Task: estimate the r2SCAN meta-GGA result for NaInH4 in Cmcm.
Answer: density 2.627 g/cm³, mean distance to the nearest neighbour 1.849 Å, lattice constant a 7.322 Å, lattice constant b 6.772 Å, lattice constant c 7.232 Å and mean distance from the In site to its 4 nearest neighbours 1.768 Å

Task: estimate the r2SCAN meta-GGA result for Zn₂CaP₂ in P3̄m1 ([112̄0] axis strained uniaxially by +1.5%).
Answer: lowest optical phonon at the zone centre (negative if imaginary) 90.86 cm⁻¹, mean lattice thermal conductivity at 300 K 6.301 W/(m K), lattice thermal conductivity across the c axis at 300 K 6.966 W/(m K), lattice thermal conductivity along the c axis at 300 K 4.971 W/(m K) and mean lattice thermal conductivity at 300 K with a single isotope of each element 6.502 W/(m K)
When unstrained Zn2CaP2 (P-3m1) is measured, the thermal conductivity is 3.3 W/(m K) (295 K, experimental lattice thermal conductivity).

Task: estimate the DD-RSH-CAM result for CsSrSb in P4/nmm.
Answer: calculated smallest direct gap 2.229 eV

Q: What does DFT-LDA give for VAuBeO₄ in I4̄ (remark: doubtful)?
A: The mean electron mass is 0.99 electron masses.

Q: What does DFT (PBEsol) give for In2Ga2PAs3 in P3m1?
A: The lowest optical phonon at the zone centre (negative if imaginary) is 37.70 cm⁻¹, the mean lattice thermal conductivity at 300 K is 14.51 W/(m K), the lattice thermal conductivity across the c axis at 300 K is 15.60 W/(m K), the lattice thermal conductivity along the c axis at 300 K is 12.32 W/(m K) and the mean lattice thermal conductivity at 300 K with a single isotope of each element is 14.60 W/(m K).

Q: What does r2SCAN meta-GGA give for B₃P₂Sb in Imm2 (P = 2 GPa)?
A: The lowest optical phonon at the zone centre (negative if imaginary) is 184.2 cm⁻¹, the mean lattice thermal conductivity at 300 K is 152.1 W/(m K) and the mean lattice thermal conductivity at 300 K with a single isotope of each element is 170.1 W/(m K).

Q: What does DFT (PBEsol) give for K2PdS2 in Cmc21?
A: The shear modulus (Hill average) is 14.43 GPa, the Young's modulus (Hill average) is 38.20 GPa, the Poisson's ratio (Hill average) is 0.324, the longitudinal speed of sound in a polycrystal is 4.036 km/s and the transverse speed of sound in a polycrystal is 2.060 km/s.

Q: What does HISS give for 9R-barium ruthenium trioxide in R3̄m?
A: The volume is 13.4 Å³ per atom.
Experimentally, it has a volume of 13.78 Å³/atom (diffraction).

Task: estimate the AM05 result for Hf3TiTa4Ge4 in I4mm.
Answer: density of states within about 0.4 eV of the Fermi level 0.448 states/eV per atom

Q: What does AM05 give for Zn₄OTe₃ in P4̄3m ((001) in-plane biaxial strain of +3%) (remark: doubtful)?
A: The density of states within about 0.2 eV of the Fermi level is 0.203 states/eV per atom.

Q: What does HSE06 hybrid DFT give for Ga₂CuAgO₄ in P6̄m2?
A: The volume is 11.5 Å³ per atom.

Q: What does rVV10 give for ZrSnSSe3 in P3m1 (at 0.5 GPa) (remark: without LO-TO splitting)?
A: The top optical phonon is 287 cm⁻¹.